Q: What does PET-MAD-S 1.6 (machine-learned potential) give for monoclinic C1 N4 Nb2 Ti3 in #8?
A: The K_0 is 264 GPa.

Q: What does PET-OMat-S (machine-learned potential) give for monoclinic Ge1 Pd3 Pt1 Si3 Zr4 in #6?
A: The K_0 is 159 GPa.

Q: What does r²SCAN give for La2ScAlO6 in R-3?
A: The K_0 is 183 GPa.

Task: estimate the MACE-MPA-0+D3(BJ) (machine-learned potential) result for monoclinic N4 O1 S1 Ti4 in #8.
Answer: K_0 26 GPa

Q: What does GGA-PBE give for hexagonal tungsten diphosphide in #187?
A: The K_0 is 148 GPa.
As measured, WP2 (Cmc21) has a bulk modulus of 234 GPa (equation-of-state fit to compression data).

Q: What does GGA-PBEsol give for orthorhombic B2 Nb1 Ta1 in #38?
A: The K_0 is 293 GPa.

Task: estimate the PET-OMat-S (machine-learned potential) result for HfTaZr2Fe8 in P3m1.
Answer: K_0 104 GPa

Task: estimate the PET-MAD-S 1.6 (machine-learned potential) result for monoclinic Ge1 N4 Si1 Sn1 in #11.
Answer: K_0 182 GPa

Q: What does r²SCAN give for In3GaAs2P2 in Amm2?
A: The K_0 is 66 GPa.

Task: estimate the GFN1-xTB (tight binding) result for Al2InGa2P5 in Imm2.
Answer: K_0 71 GPa

Q: What does GGA-PBE give for tetragonal C2 Nb1 Ta1 in #123?
A: The K_0 is 313 GPa.

Q: What does GGA-PBEsol give for zinc-blende aluminum monophosphide?
A: The K_0 is 87 GPa.
In the lab, AlP (F-43m) shows a bulk modulus of 95 GPa.

Q: What does GGA-PBE give for Sc2GaAlN4 in Cm?
A: The K_0 is 198 GPa.

Task: estimate the GGA-PBEsol result for Ga5P2As3 in Cm.
Answer: K_0 75 GPa

Q: What does PET-OMAD-S (machine-learned potential) give for AlGa3O6 in Cm?
A: The K_0 is 171 GPa.

Q: What does PET-MAD-S 1.6 (machine-learned potential) give for IrPtSi2 in Pmn21?
A: The K_0 is 180 GPa.

Task: estimate the MACE-MPA-0+D3(BJ) (machine-learned potential) result for rhombohedral Al3 Ga1 O8 Zn2 in #166.
Answer: K_0 196 GPa

Task: estimate the GGA-PBEsol result for cubic Al1 Ga3 N4 in #215.
Answer: K_0 191 GPa

Task: estimate the PBE+D3(BJ) result for gallium monoarsenide.
Answer: K_0 67 GPa
When it is measured, the bulk modulus is 75 GPa (cubic).

Q: What does SevenNet-0 (machine-learned potential) give for rhombohedral Br1 Cl1 K2 O6 in #160?
A: The K_0 is 13 GPa.

Task: estimate the EAM (force field) result for cubic Au7 Cu1 in #225.
Answer: K_0 165 GPa

Task: estimate the MACE-MPA-0 (machine-learned potential) result for rhombohedral Al1 Ga1 In2 O6 in #146.
Answer: K_0 168 GPa

Task: estimate the PET-MAD-S 1.6 (machine-learned potential) result for HfZrTi2W8 in P3m1.
Answer: K_0 195 GPa

Q: What does PET-OMat-S (machine-learned potential) give for monoclinic In2 Ni3 Sb2 in #12?
A: The K_0 is 87 GPa.

Task: estimate the GGA-PBEsol result for Be3LaYAs4 in P-6m2.
Answer: K_0 65 GPa

Task: estimate the PET-OMat-S (machine-learned potential) result for orthorhombic Al2 N5 Sc3 in #71.
Answer: K_0 210 GPa

Q: What does PET-MAD-S 1.6 (machine-learned potential) give for triclinic S1 Se7 Sn4 in #1?
A: The K_0 is 16 GPa.

Q: What does PET-OMat-S (machine-learned potential) give for tetragonal Cu2 Ge2 Hf1 Ti1 in #107?
A: The K_0 is 132 GPa.

Q: What does PET-MAD-S 1.6 (machine-learned potential) give for monoclinic S5 Se2 Sn4 Te1 in #8?
A: The K_0 is 42 GPa.

Q: What does PET-OMAD-S (machine-learned potential) give for Ag2HgSiTe4 in I-42m?
A: The K_0 is 45 GPa.

Task: estimate the PET-OMAD-S (machine-learned potential) result for orthorhombic Al5 As1 Ga1 P5 in #25.
Answer: K_0 79 GPa

Task: estimate the GGA-PBEsol result for rhombohedral C1 Mo3 P2 in #155.
Answer: K_0 268 GPa